Simulation summary

With MACE-MPA-0+D3(BJ) (machine-learned potential), we obtain for BaB2HfO6 in R-3 an elastic tensor component C44 of 26.32 GPa, a polycrystalline Poisson's ratio ν (Hill average) of 0.312, a longitudinal acoustic velocity (polycrystalline average) of 5.329 km/s, a transverse elastic wave velocity in the polycrystal of 2.786 km/s and a Debye temperature Θ_D from the average sound velocity of 393.6 K.
With GGA-PBEsol, we obtain for Pt₃Si₂Zr in P6/mmm, no. 191 an enthalpy of formation of -0.67 eV per atom.
Calculations on Sr2FeAgO6 in R-3 with GGA-PBEsol yield an enthalpy of formation of -1.64 eV per atom.
With GW (G0W0@PBEsol), we obtain for As₃ScSe₆ in R3m, no. 160 (on the lattice of ScSb3Se6) a calculated direct band gap of 0.976 eV.
With HSE06, we obtain for MgMoN2 in P63/mmc a calculated VBM–CBM gap of 1.24 eV.
With r2SCAN+rVV10, we obtain for In₅Mg₃Pd₄ in P-43m, no. 215 an electronic density of states near the Fermi level (within about 0.4 eV) of 0.425 states/eV per atom.
Calculations on CaSr in R-3m, no. 166 with r2SCAN+D3(BJ) yield an electronic density of states near the Fermi level (within about 0.2 eV) of 1.257 states/eV per atom and a ⟨v_F⟩ of 3.656 10⁵ m/s.
With PET-OMAD-S (machine-learned potential), we obtain for GePt₅ in P-1, no. 2 an average volume per atom of 15.0 Å^3/atom.
Calculations on barium orthothiosilicate in P2₁/m, no. 11 with r²SCAN yield an average volume per atom of 27.3 Å^3/atom.
Measurements on SiC (3C, F-43m) at ambient pressure find an electronic permittivity of 6.38 (infrared transmission). Measurements on SiC (8-layer polytype, P63mc) find a size of the birefringence of 0.0377 (doped, at 584 nm, interference fringes in a prism). Measurements on SiC (wurtzite, P63mc) at ambient pressure find a refractive index of 2.654. Calculations on 8H-SiC in P63mc (at 4 GPa) with r2SCAN+D4 yield a min. optical phonon freq. at Γ (imag. as negative) of 115.3 cm^-1, an average ε_∞ of 6.535, a directionally averaged long-wavelength refractive index of 2.556 and a birefringence (n_e − n_o) of 0.031.
Calculations on Sn4S5O in Cm with r2SCAN+rVV10 yield a directionally averaged hole effective mass (harmonic mean) of 1.375 m₀ and a largest normal-mode wavenumber at the simulation cell's Brillouin-zone center of 522.2 cm^-1.
Calculations on Pt₂S₄Se₄TiZr in C2/m, no. 12 with r2SCAN+D3(BJ) (remark: without LO-TO splitting) yield a highest optical phonon frequency at Γ of 323 cm^-1.
Calculations on BaO₃Pb₂ in C2/c, no. 15 with r²SCAN yield an average volume per atom of 21.8 Å^3/atom.
Calculations on Cu₂S₂Se₂SiZn in Fmm2, no. 42 (-2% biaxial strain in the (001) plane) with HSE06 yield an average volume per atom of 19.5 Å^3/atom.
With HSE06, we obtain for CdMgO₄Zn₂ in Cmmm, no. 65 a CBM effective mass of 0.23 m₀.
With GGA-PBEsol, we obtain for Au₄PtRh₄ in I4/mmm, no. 139 (remark: doubtful) an electronic density of states near the Fermi level (within about 0.4 eV) of 1.378 states/eV per atom.
Calculations on Al₃BMo₈ in P422, no. 89 with LAK yield an electronic density of states near the Fermi level (within about 0.4 eV) of 0.614 states/eV per atom.
With RPA@r2SCAN, we obtain for MgScZr₂ in P4mm, no. 99 an enthalpy of formation of 0.00 eV per atom.
Calculations on Ga₃In₃Lu₂N₈ in P3m1, no. 156 with GGA-PBEsol yield a calculated VBM–CBM gap of 0.57 eV.
Calculations on Ni₂SbSn in P-6m2, no. 187 (+1.2% biaxial strain in the (0001) plane) with LAK yield an average volume per atom of 18.2 Å^3/atom.
With MACE-MPA-0 (machine-learned potential), we obtain for MgScTi in P4/nmm, no. 129 a min. optical phonon freq. at Γ (imag. as negative) of 91.49 cm^-1.
With SCAN+rVV10, we obtain for CMg₂Rh₆ in Fm-3m, no. 225 a calculated VBM–CBM gap of 0.00 eV.
With PBEsol+DMFT, we obtain for LaYPd2 in Fm-3m a calculated VBM–CBM gap of 0.00 eV.
With GGA-PBEsol, we obtain for Bi2GaO4F in C2/m a low-frequency dielectric constant of 58.1.